DFT results

Na3PO2S2 (C2) was studied in r2SCAN+rVV10, where its calculated band gap equals 3.9 eV.
BaCrH3 (Pm-3m) was studied in r2SCAN meta-GGA, where its calculated band gap equals 0.0 eV.
Within DD-RSH-CAM with spin-orbit coupling, BaHgS2 (Pmc2_1) is found to have a calculated band gap of 2.4 eV.
NaLi3SiO4 (P4_2) was studied in r2SCAN meta-GGA, where its calculated band gap equals 5.1 eV.
Within rev-vdW-DF2, YPtBi (F-43m) is found to have a calculated band gap of 0.0 eV.
KAuF2 (R-3m) was studied in r2SCAN meta-GGA, where its calculated band gap equals 3.2 eV.
Within an optimally tuned hybrid with spin-orbit coupling, Na2TeO3 (P2_1/c) is found to have a calculated band gap of 5.4 eV.
Within r2SCAN meta-GGA, BaNb3O7 (I-4m2) is found to have a calculated band gap of 0.0 eV.
LaLuSc2O6 (Pmn21) was studied in r2SCAN meta-GGA, where its calculated band gap equals 4.8 eV.
Within HSE06 hybrid DFT, CsRh(SeO4)2 (P-3) is found to have a calculated band gap of 3.9 eV.
NaTeO3 (R3) was studied in HSE06 hybrid DFT, where its calculated band gap equals 1.6 eV.
Within GW (G0W0@r2SCAN), CaIn3P3 (P3m1) (start: r²SCAN) is found to have a calculated band gap of 1.3 eV.
BaBr2Cl4 (C2/m) was studied in HSE06 hybrid DFT, where its calculated band gap equals 2.7 eV.
HgIn2Se4 (C2/m) was studied in HSE06+D3, where its calculated band gap equals 1.0 eV. Measurements on HgIn2Se4 (I-4) find a band gap of 1.45 eV.
Within r2SCAN+rVV10, K2Mo3As3 (P-6m2) is found to have a calculated band gap of 0.0 eV.
LiBaZn3As3 (R3m) was studied in HSE06 hybrid DFT, where its calculated band gap equals 1.0 eV.
K2(NH3)H2 (Cm) was studied in HSE06 hybrid DFT, where its calculated band gap equals 4.5 eV.
TlAgHfTe3 (P2_1/m) was studied in DFT (PBEsol), where its calculated band gap equals 0.3 eV.
Within r2SCAN+U, Li2AgUO4 (I4/mmm) is found to have a calculated band gap of 1.1 eV.
Pb3(CN2)S2 (C2/m) was studied in DD-r2SCANH with spin-orbit coupling, where its calculated band gap equals 2.1 eV.
TeCl (C2/m) was studied in HSE06 hybrid DFT, where its calculated band gap equals 1.5 eV.
Ca2HgO2Cl2 (C2/m) was studied in G0W0 with spin-orbit coupling, where its calculated band gap equals 5.9 eV.
Within HSE06 hybrid DFT, WC-type TaN is found to have a calculated band gap of 0.0 eV. Measurements on TaN (ε, hexagonal, P-62m) find a band gap of 0 eV (a metal, no gap).
Rb2Br3ClF2 (I4mm) was studied in HSE06 hybrid DFT, where its calculated band gap equals 3.1 eV.